Computed values

Crystal, Space group, Case, expt., Theory, Remark, Result
monoclinic AuSe2, "P21/m, no. 11", -, -, r²SCAN+rVV10, -, elastic shear modulus 20 GPa; tensile modulus 50 GPa
monoclinic Ga2Mg2SrN4, "C2/m, no. 12", -, -, "r²SCAN+U ΔSCF, scaled to measurement", -, estimated position of the lowest-energy 4f–5d absorption of trivalent cerium 2.42 eV
orthorhombic Al3AuSc2, "Pmm2, no. 25", -, -, r²SCAN+rVV10, -, formation energy from the elements -0.63 eV/atom
monoclinic Ca3Ni3As4O16, "P21/c, no. 14", -, -, r²SCAN+U, -, mean atomic volume 13.2 Å³ per atom
monoclinic Ni15Fe4As, "C2/m, no. 12", -, -, DFT-r2SCAN, -, D_calc 8.94 g/cm^3; energy above the convex hull of competing phases 20 meV/atom; energy of cohesion 4.69 eV/atom; total DOS at the Fermi energy 0.63 per eV per atom
2H-InSe, "P63/mmc, no. 194", start: r²SCAN, "band gap = 1.27 eV (300 K, optical absorption)", G₀W₀@r²SCAN, -, smallest direct quasiparticle gap from G0W0 on top of r2SCAN 1.45 eV; minimum direct gap minus fundamental gap from G0W0 on top of r2SCAN 0.00 eV
hexagonal CaKP3O9, "P-6c2, no. 188", -, -, DFT-r2SCAN, -, total magnetic moment per atom 0.00 μ_B/atom
AlB2-type YB2, -, (21-31)-oriented surface, -, DFT-r2SCAN, -, vacuum work function 2.92 eV
orthorhombic Ta5B6, "Cmmm, no. 65", sulfur dissolved at low concentration, -, DFT-r2SCAN, -, enthalpy of dissolution per S atom 2.80 eV; sulfur solution energy E_sol at saturation 4.14 eV; S solute misfit volume ΔV 1.7 Å³
BiCd4O(BO3)3, Cm, "(010) surface, atoms: as cut", -, r²SCAN+rVV10, a learned potential puts a cut that couldn't be used 0.59 J/m² lower, ionization potential (semilocal DFT) 7.64 eV; electron affinity (semilocal DFT) 4.93 eV
Tl6WO12, R-3, -, -, DFT-HSE06, -, "minimum vertical separation between the two lowest conduction bands near the CBM (HSE06, up to 5 eV) 2.73 eV"
orthorhombic VBaKO4, "Pnma, no. 62", -, -, "the study of doping limits (r²SCAN, against HSE06's band edges)", -, "EC − EF at the n-type doping limit 0.25 eV; p-type doping limit above the VBM 1.68 eV; min(n-type doping limit below CBM, p-type doping limit above VBM) 0.25 eV"
cubic Mo3Nb, "Fm-3m, no. 225", -, -, DFT-r2SCAN, -, total magnetic moment per atom 0.00 μ_B/atom
beta-TiAl2O5, -, -, -, GW (G₀W₀@r²SCAN), -, calculated bandgap energy 5.73 eV
MgIn2SnAs4, I-42m, -, -, DFT-HSE06, -, calculated bandgap energy 0.92 eV
xenotime YPO4, I41/amd, -, -, DFT-r2SCAN, -, formation energy from the elements -3.30 eV/atom